Calculated properties

Ru4La4Si3Ge (space group I4mm, tetragonal), at 1.5 gigapascals
functional: OFR2
volume: 21 Å³ per atom

Sr2SiO4 (space group I4/mmm)
functional: AFQMC
cohesive energy: 5.811 eV/atom

LuHAt2 (space group P6_3/mmc, hexagonal), at 4 gigapascals
functional: HSE06+D3
theoretical band gap: 3.0 eV

Cu2MgGeSe4 (space group I-4)
functional: SevenNet-l3i5 (machine-learned potential)
bulk modulus: 58 GPa

ZnMgBa6Se8 (space group R32, rhombohedral)
functional: SG4
mean electron mass: 0.79 electron masses

stannite SnCoAg2S4, +1.6% (100) biaxial strain, out-of-plane dimension fixed
functional: HISS
largest spin moment on one atom: 2.666 μB
energy relative to the unstrained cell: 4.607 meV/atom
mean in-plane stress, positive in tension: 1.942 GPa

In3ScSr2O8 (space group Cm, monoclinic)
functional: r²SCAN+D3(BJ)-ATM
remark: doubtful: it includes the strain energy of another functional's geometry
energy of mixing from SrSc2O4 and SrIn2O4 in the Cmcm structure: 8.870 meV/atom

HfTeH2 (space group R-3m, rhombohedral)
functional: Hartree-Fock+SOC
theoretical band gap: 5.4 eV

AlMo2C (space group P6_3/mmc, hexagonal), using the Ta2AlC cell parameters
functional: AM05
theoretical band gap: 0.0 eV

Ta3Ir (space group Pm-3n)
functional: HISS+SOC
volume: 17 Å³ per atom

Al3CuSc2 (space group Cm, monoclinic)
functional: DFT-HSE06
theoretical band gap: 0.0 eV

VMg2O4 (space group C2/m, monoclinic)
functional: rMS-RPBEl
theoretical band gap: 1.0 eV

HgCu2SiSeTe3 (space group Cm, monoclinic), uniaxial strain ∥ [100]: -1.2%
functional: DFT-r2SCAN
energy relative to the unstrained cell: 0.726 meV/atom
uniaxial stress, positive in tension: -0.737 GPa

WSTe (space group R3m, rhombohedral), (0001)-plane biaxial strain: -1%
functional: SevenNet-0+D3(BJ) (machine-learned potential)
volume: 20 Å³ per atom

InNi2Ta (space group Fm-3m, cubic)
functional: PET-OMat-S (machine-learned potential)
shear modulus (Hill average): 54.02 GPa
Young's modulus (Hill average): 147.3 GPa
elastic constant C11: 214.3 GPa
elastic constant C12: 161.4 GPa
elastic constant C44: 86.87 GPa
Poisson's ratio (Hill average): 0.363

chalcopyrite AGSe
functional: MS-PBEl
theoretical smallest direct gap: 0.506 eV
expt.: band gap = 1.83 eV (polycrystal, 10 K, photoluminescence)

Ga2Ni2YMg (space group P-3m1, trigonal)
functional: DFT-PBEsol
density of states within about 0.2 eV of the Fermi level: 0.601 states/eV per atom
shear modulus (Hill average): 43.36 GPa
Young's modulus (Hill average): 113.9 GPa
elastic constant C11: 196.2 GPa
elastic constant C12: 84.59 GPa
elastic constant C13: 63.81 GPa

AlB3N4 (space group P-4m2, tetragonal), at 12 gigapascals
functional: DFT-r2SCAN
lattice constant a: 2.639 Å
lattice constant c: 7.685 Å
density: 3.582 g/cm³
mean distance to the nearest neighbour: 1.608 Å
shortest distance from B to its first shell of neighbours: 1.579 Å
longest distance from B to its first shell of neighbours: 1.588 Å

bismuth copper oxysulfide (space group P4/nmm, tetragonal)
functional: DFT (LDA)
theoretical band gap: 0.5 eV
expt.: band gap = 1.07 eV (approximate)

GaZrSc2C (space group P4/mmm, tetragonal)
functional: DFT-HSE06
remark: doubtful: it includes the strain energy of another functional's geometry
energy of formation: -0.8 eV per atom

PtRhFeV (space group Pmmm, orthorhombic), uniaxial strain ∥ [001]: +0.5%
functional: DFT-PBEsol
remark: doubtful
density of states within about 0.2 eV of the Fermi level: 0.571 states/eV per atom
mean Fermi velocity: 3.571 10⁵ m/s
spin polarisation near the Fermi level: -51.47 %
largest spin moment on one atom: 2.513 μB
energy relative to the unstrained cell: 0.256 meV/atom
uniaxial stress, positive in tension: 1.240 GPa

InHg2CuSe4 (space group I-42m, tetragonal)
functional: PET-OMat-S (machine-learned potential)
energy of formation: -0.3 eV per atom

Ca2MgTe2S (space group Immm)
functional: DFT-HSE06
theoretical smallest direct gap: 2.819 eV

V2TiTa3C6 (space group P4mm, tetragonal)
functional: DFT-PBEsol
energy of formation: -0.6 eV per atom